Crystal; Symmetry; measured; Functional; Average volume per atom [Å3/atom]
In9SnTe6; I4/m; -; r2SCAN+rVV10; 30
pyrochlore Bi2Sn2O7; Fd-3m; -; HSE06; 14
ScRh7; Fm-3m; -; r²SCAN; 14
Mn17Fe13O40; P-1; -; r2SCAN+U; 11
CdMoTeO6; P-421m; volume 14.05 Å³/atom (diffraction); r2SCAN+D4; 14
Mo5Ge3; I4/mcm; -; r²SCAN; 15
Ta5Ni; C2/m; -; r²SCAN; 17
Ti3Cr2Ge3; P6_3/mcm; -; r²SCAN; 15